Q: What does hybrid DFT (HSE06) give for NbSi2 (niobium disilicide) (space group Cmcm)?
A: The volume is 14.8 Å³/atom.
Experiment gives NbSi2 (P6222) a volume of 14.60 Å³/atom (diffraction).

Q: What does r2SCAN+D3(BJ) give for Sn5GeAs6 (space group Cm)?
A: The hole mass (harmonic mean over directions) is 0.285 m_e, the highest zone-centre vibration of the computed cell is 261.5 cm⁻¹ and the energy of mixing from GeAs and SnAs in the C2/m structure is 8.385 meV/atom.

Task: estimate the GW (G0W0 from HSE06) result for NaHgSbO4 (space group I-4).
Answer: calculated smallest direct gap 3.553 eV

Q: What does vdW-DF-C09 give for WTaNbRu3 (space group P4mm)?
A: The density of states within about 0.2 eV of the Fermi level is 0.860 states/eV per atom.

Q: What does DFT (PBEsol) give for K2CaCdBiSb (space group I212121)?
A: The energy of formation is -0.60 eV/atom.

Q: What does DFT (r2SCAN) give for BeCd2ZnTe4 (space group R3m)?
A: The energy of formation is -0.48 eV/atom.

Task: estimate the AM05 result for Cd2Zn3S2Se3 (space group R3m).
Answer: calculated band gap 0.73 eV

Q: What does PET-OMAD-S (machine-learned potential) give for Mo3Cu (space group Cmmm)?
A: The bulk modulus is 231 GPa.

Q: What does PET-MAD-S 1.6 (machine-learned potential) give for Lu3InC2F4 (space group Cm) (remark: without LO-TO splitting)?
A: The top optical phonon is 602 cm-1.

Task: estimate the hybrid DFT (HSE06) result for W3Ta4Mo5 (space group Imm2).
Answer: energy of formation -0.12 eV/atom

Q: What does hybrid DFT (HSE06) give for Ta2WMoC4 (space group Pmm2)?
A: The density of states within about 0.2 eV of the Fermi level is 0.372 states/eV per atom.

Q: What does DFT (PBEsol) give for BiAlF6 (space group R-3) (under 12 GPa)?
A: The volume is 11.3 Å³/atom.

Task: estimate the DFT (PBEsol) result for Ti5Cu (space group Cmmm) (remark: without LO-TO splitting).
Answer: top optical phonon 257 cm-1

Task: estimate the DFT (PBEsol) result for In2Ga2AlSb5 (space group I-4m2).
Answer: energy of formation -0.09 eV/atom

Task: estimate the DFT (r2SCAN) result for Ti2V2CN (space group Imm2).
Answer: density of states within about 0.2 eV of the Fermi level 0.462 states/eV per atom, Drude plasma energy (mean over directions) 3.223 eV and resistivity times mean free path, ρλ (mean over directions) 16.43 10⁻¹⁶ Ω m²

Q: What does DFT (LDA) give for MgAgInSi (space group Cm)?
A: The volume is 20.0 Å³/atom.

Q: What does r2SCAN+rVV10 give for PbO (space group Pnma)?
A: The calculated band gap is 2.05 eV.
As measured, PbO (α-PbO litharge, tetragonal, P4/nmm) has a band gap of 1.92 eV.

Q: What does PET-OMat-S (machine-learned potential) give for Ni5GeSi (space group P4/mmm)?
A: The volume is 11.8 Å³/atom.

Task: estimate the PBEsol+SOC result for CoVO3 (space group Cmcm).
Answer: net moment 0.66 μB/atom

Q: What does PET-OMAD-S (machine-learned potential) give for InGaAl2O6 (space group R-3) ([0001] axis strained uniaxially by +1%)?
A: The mean lattice thermal conductivity at 300 K is 8.381 W/(m K), the lattice thermal conductivity across the c axis at 300 K is 9.186 W/(m K), the lattice thermal conductivity along the c axis at 300 K is 6.770 W/(m K) and the mean lattice thermal conductivity at 300 K with a single isotope of each element is 8.403 W/(m K).

Task: estimate the rMS-RPBEl result for Mg2CdZnO4 (space group P-4m2) ((001) biaxial strain, ε_∥ = +3%, ε_⊥ = 0).
Answer: energy relative to the unstrained cell 15.95 meV/atom and mean in-plane stress, positive in tension 6.059 GPa

Task: estimate the DFT (r2SCAN) result for Mn2SnS4 (space group Cmmm).
Answer: net moment 0.00 μB/atom

Q: What does DFT (r2SCAN) give for Ag2Sc2S3Se (space group C2) ((001) in-plane biaxial strain of -1%)?
A: The volume is 24.9 Å³/atom.

Q: What does hybrid DFT (HSE06) give for Rh4Sn3Pb5 (space group P-43m) ([110] axis strained uniaxially by +2.4%)?
A: The volume is 22.9 Å³/atom.

Task: estimate the DFT (r2SCAN) result for Nb2MoRu (space group Fm-3m).
Answer: density of states within about 0.2 eV of the Fermi level 0.447 states/eV per atom and mean Fermi velocity 4.260 10⁵ m/s

Q: What does HSE12s+SOC give for Sb2Se2Te (space group R-3m) ([11-20] axis strained uniaxially by -2%)?
A: The calculated band gap is 0.44 eV.

Task: estimate the DFT (PBEsol) result for GeNb3C3Sn (space group R3m).
Answer: volume 16.1 Å³/atom

Q: What does PBEsol+D3(BJ) give for ordered Mg0.25Zn0.75Se (space group R3m) (remark: doubtful: it includes the strain energy of another functional's geometry)?
A: The energy of formation is -0.72 eV/atom.

Task: estimate the DFT (PBEsol) result for CrAs2 (chromium diarsenide) (space group C2/m) (uniaxial strain ∥ [001]: +4.5%, transverse dimensions constant) (remark: without LO-TO splitting).
Answer: top optical phonon 342 cm-1

Q: What does PET-OMat-S (machine-learned potential) give for BaAg4La (space group F-43m)?
A: The volume is 25.4 Å³/atom.

Q: What does DFT (PBEsol) give for HfV2CN2 (space group I4mm)?
A: The lowest optical phonon at the zone centre (negative if imaginary) is 139.9 cm⁻¹.

Q: What does DFT (r2SCAN) give for Ru2Ir (space group P63/mmc)?
A: The density of states within about 0.2 eV of the Fermi level is 0.787 states/eV per atom, the Drude plasma energy (mean over directions) is 8.275 eV, the Drude plasma energy (in the basal plane) is 8.346 eV, the Drude plasma energy (along c) is 8.130 eV, the resistivity times mean free path, ρλ (mean over directions) is 5.013 10⁻¹⁶ Ω m² and the resistivity times mean free path, ρλ (in the basal plane) is 5.069 10⁻¹⁶ Ω m².